DFT results

## Ta5Re3 (space group P4/mmm), (104) surface
DFT-r2SCAN results
work function: 4.82 eV

## AlCo₆Fe₅ (space group Immm, orthorhombic)
DFT-r2SCAN results
net magnetic moment: 2.07 μB per atom

## Bi2MgO6 (space group P42/mnm)
DFT-HSE06 results
computed least direct gap: 1.04 eV
experiment: optical gap 1.8 eV (at an unstated temperature, on a degenerate n-type polycrystal)

## Li2Ti6O13 (space group C2/m)
DFT-r2SCAN results
density: 3.25 g/cm³
energy above competing phases: 27 meV/atom
cohesive energy: 6.42 eV/atom

## MgKBO₃ (space group P2₁3, cubic)
r2SCANh results
volume: 13.1 Å³ per atom
experiment: volume 13.30 Å³/atom (295 K, diffraction)

## betaII-lithium zinc silicate
r2SCAN, of the electrons alone, at long wavelengths results
birefringence: 0.067
refractive index: 1.692

## BeCu₂SiTe₄ (space group I4̄2m, tetragonal)
strained cells' levels (r2SCAN, without spin-orbit coupling) results
holes' deformation potential: 2.1 eV

## Ba₂YTaO₆ (barium yttrium tantalate) (space group I4/m, tetragonal)
r2SCAN0 results
remark: without LO-TO splitting
highest zone-center phonon frequency: 846 cm⁻¹

## Lu4Al2O9 (space group P21/c)
r2SCAN0 results
electronic permittivity: 3.23
lowest optical vibration at Γ: 64 cm⁻¹
highest vibration at Γ, with the longitudinal shift: 947 cm⁻¹

## La2TeS2 (space group P-3m1), temperature: 300
HSE06+D3 results
lattice thermal conductivity along c at 300 K by the Boltzmann equation in HSE06: 7.13 W/(m K)

## Al₆Fe₅ (space group Immm, orthorhombic)
DFT-r2SCAN results
share of sunlight that a flat surface absorbs: 45 %
transmittance of daylight through a film 10 nm thick: 27 %
plasmonic quality −ε1/ε2 at 250 nm: 0.00
reflectance at 250 nm: 44 %

## AlRe₂Si₃ (space group P4mm, tetragonal)
r2SCAN, from the Fermi surface results
mean plasma frequency: 4.51 eV

## Sc₆Se₅S (131) (space group C2/m, monoclinic)
DFT-r2SCAN results
surface energy: 0.59 J/m²

## TiV2O4 (space group Fd-3m)
r2SCAN+rVV10 results
density: 4.71 g/cm³
energy above competing phases: 19 meV/atom
cohesive energy: 6.55 eV/atom

## Sn₄ZnTc (114) (space group I4/mcm, tetragonal)
DFT-r2SCAN results
surface energy: 0.90 J/m²

## CaCu7O12 (space group Im-3)
DFT-r2SCAN results
largest atomic moment: 0.56 μB
magnetisation: 0.00 T
size of the spin polarisation at Fermi level: 0.00 %
lead of parallel spins over the best other order: -30 meV per magnetic atom

## wurtzite-derived WZn₃N₄
r2SCAN, without spin-orbit coupling, at 300 K results
density-of-states mass of the electrons: 1.29 mₑ
density-of-states mass of the holes: 1.46 mₑ

## Ti₄ZnN₃ (170) (space group Cmcm, orthorhombic)
DFT-r2SCAN results
surface energy: 1.83 J/m²

## Ir₄Fe₃ (space group I4/mmm, tetragonal)
DFT-r2SCAN results
shear modulus: 139 GPa
Young's modulus: 353 GPa

## ilmenite-type NaNbO3 (space group R-3)
Boltzmann equation in r2SCAN+rVV10 results
share of the lattice thermal conductivity that is tunnelling between modes at 300 K by the Boltzmann equation in r2SCAN: 6.45 %
ratio of the best direction's lattice thermal conductivity to the worst's at 300 K by the Boltzmann equation in r2SCAN: 2.04
lattice thermal conductivity in its worst direction at 300 K by the Boltzmann equation in r2SCAN: 3.32 W/(m K)
mean width of the phonons, as a share of their frequency, at 300 K by the Boltzmann equation in r2SCAN: 2.41 %
mean lattice thermal conductivity at 300 K by the Boltzmann equation in r2SCAN: 5.62 W/(m K)
mean lattice thermal conductivity in r2SCAN with dispersion forces at 300 K in grains of 20 nm: 2.78 W/(m K)

## Rb2MgGeTe4 (space group I-42m)
DFT-HSE06 results
computed band gap: 1.60 eV

## FeZr₆Te₂ (space group P6̄2m, hexagonal)
DFT-r2SCAN results
mean ε2 of the transitions between bands from 800 to 2500 nm: 38.9
mean absorption of a small sphere in water from 700 to 1350 nm: 4.5 μm² per μm³
mean absorption of a small sphere in water from 400 to 700 nm: 13.9 μm² per μm³

## Co₄FeMn₃ (space group P4/mmm, tetragonal)
DFT-r2SCAN results
resistivity times mean free path: 12.4 10⁻¹⁶ Ω m²
resistivity times mean free path, along the best axis: 11.8 10⁻¹⁶ Ω m²
resistivity times mean free path, along the worst axis: 14.0 10⁻¹⁶ Ω m²
spin polarisation of the current, negative for the minority spin: 85 %

## NiRe (100) (space group P4/mmm, tetragonal)
DFT-r2SCAN results
surface energy: 2.77 J/m²